{"compound": "AlB3N4", "space_group": "Imm2", "method": "PET-OMat-S (machine-learned potential)", "remark": "doubtful: it includes the strain energy of another functional's geometry", "formation enthalpy [eV atom⁻¹]": -0.9}
{"compound": "SnSi3", "space_group": "R-3m", "method": "LDA", "mass density [g/cm³]": 3.711, "average nearest-neighbor distance ⟨d_NN⟩ [Å]": 2.418, "cell parameter a [Å]": 8.028, "c lattice constant [Å]": 9.762, "mean bond length between the Sn site and its 4 nearest neighbours [Å]": 2.564}
{"compound": "InAlO3", "space_group": "P63/mmc", "system": "-1% uniaxial strain along [0001]", "method": "PBEsol0", "computed direct gap E_g,dir [eV]": 5.008}
{"compound": "Bi2AuAlSe5", "space_group": "P3m1", "method": "LDA", "remark": "doubtful: it includes the strain energy of another functional's geometry", "formation enthalpy [eV atom⁻¹]": -0.3}
{"compound": "β-magnesium arsenide", "measured": "Mg3As2 (Pn-3m): volume 22.70 Å³/atom (diffraction)", "method": "PBE+D3", "volume [A^3/atom]": 21}
{"compound": "WMoS4", "space_group": "P-3m1", "method": "PBE+D3(BJ)", "cell parameter a [Å]": 3.152, "c lattice constant [Å]": 24.23, "mass density [g/cm³]": 6.500, "average nearest-neighbor distance ⟨d_NN⟩ [Å]": 2.404, "minimum first-shell coordination distance d_min of W [Å]": 2.407, "maximum first-shell W–neighbour separation r_max [Å]": 2.407}
{"compound": "PbCdS2", "space_group": "P3m1", "method": "PBEsol", "volume [A^3/atom]": 30}
{"compound": "CoAg2Al", "space_group": "P3m1", "method": "PBEsol", "remark": "doubtful", "net magnetic moment μ [μ_B/atom]": 0.3}
{"compound": "Sn2RuTaO6", "space_group": "Fm-3m", "method": "PBE", "density of states N(E) averaged over approximately E_F ± 0.2 eV [states/eV per atom]": 0.372, "spin polarization around the Fermi energy [%]": -43.55, "largest local spin magnetic moment μ_spin [μ_B]": 0.554}
{"compound": "LaIrSi3", "space_group": "I4mm", "system": "under biaxial strain of -0.75% in the (110) plane", "method": "MACE-MPA-0 (machine-learned potential)", "wavenumber of the lowest-lying optical phonon at the Brillouin zone centre (negative if imaginary) [cm⁻¹]": 103.2}
{"compound": "ZrSnS2Se2", "space_group": "Cm", "method": "PBE+D3(BJ)", "density of states N(E) averaged over approximately E_F ± 0.2 eV [states/eV per atom]": 0.183}
{"compound": "Sr2ZrTiO6", "space_group": "P4/mbm", "method": "SevenNet-0 (machine-learned potential)", "formation enthalpy [eV atom⁻¹]": -3.2}
{"compound": "Ni6As2P", "space_group": "P-6", "system": "+0.75% biaxial strain in the (0001) plane", "method": "PBEsol", "cell parameter a [Å]": 5.990, "c lattice constant [Å]": 3.407, "mass density [g/cm³]": 8.358, "average nearest-neighbor distance ⟨d_NN⟩ [Å]": 2.275, "minimum first-shell coordination distance d_min of Ni [Å]": 2.202, "maximum first-shell Ni–neighbour separation r_max [Å]": 2.879}
{"compound": "Li4Fe3NiO8", "space_group": "R-3m", "system": "under biaxial strain of -3.6% in the (0001) plane", "method": "PET-OMat-S (machine-learned potential)", "elastic strain energy [meV atom⁻¹]": 21.06, "mean in-plane stress (negative in compression) [GPa]": -7.038}
{"compound": "CoNiGeSi", "space_group": "Pm", "system": "+2.25% [001]/[010] shear strain", "method": "PBEsol", "average nearest-neighbor distance ⟨d_NN⟩ [Å]": 2.282, "minimum first-shell coordination distance d_min of Si [Å]": 2.237, "maximum first-shell Si–neighbour separation r_max [Å]": 2.795}
{"compound": "TiSiC2", "space_group": "P3m1", "method": "PBE+D2", "formation enthalpy [eV atom⁻¹]": -0.2}
{"compound": "MgSnAs2", "space_group": "R3m", "system": "+0.75% uniaxial strain along [11-20]", "method": "PET-MAD-S 1.6 (machine-learned potential)", "elastic strain energy [meV atom⁻¹]": 0.290, "uniaxial normal stress (compression negative) [GPa]": 0.437}
{"compound": "ScInN2", "space_group": "R-3m", "system": "at 6 GPa", "method": "r2SCAN", "computed direct gap E_g,dir [eV]": 3.260}
{"compound": "Cs2RbTaO8", "space_group": "I-42m", "method": "MACE-MPA-0 (machine-learned potential)", "G_Hill [GPa]": 14.31, "E_Hill [GPa]": 37.58, "elastic tensor component C11 [GPa]": 60.54, "elastic tensor component C12 [GPa]": 17.41, "elastic tensor component C13 [GPa]": 22.89, "elastic tensor component C33 [GPa]": 54.49}
{"compound": "anatase TiO2", "space_group": "I41/amd", "measured": "volume 11.35 Å³/atom (298 K, diffraction)", "method": "rSCAN", "volume [A^3/atom]": 11}
{"compound": "MgAl2Ge2", "space_group": "P-3m1", "method": "PBEsol", "volume [A^3/atom]": 19}
{"compound": "Na3LiZn2S4", "space_group": "Imm2", "system": "+1.6% uniaxial strain along [100]", "method": "r2SCAN", "volume [A^3/atom]": 20}
{"compound": "Cu2CoGa", "space_group": "Fm-3m", "method": "MACE-MPA-0 (machine-learned potential)", "remark": "without LO-TO splitting", "highest-frequency Γ mode without LO–TO splitting [cm⁻¹]": 219}
{"compound": "PtNiGe2", "space_group": "Pmc2_1", "method": "PBE+SOC", "density of states N(E) averaged over approximately E_F ± 0.2 eV [states/eV per atom]": 0.280}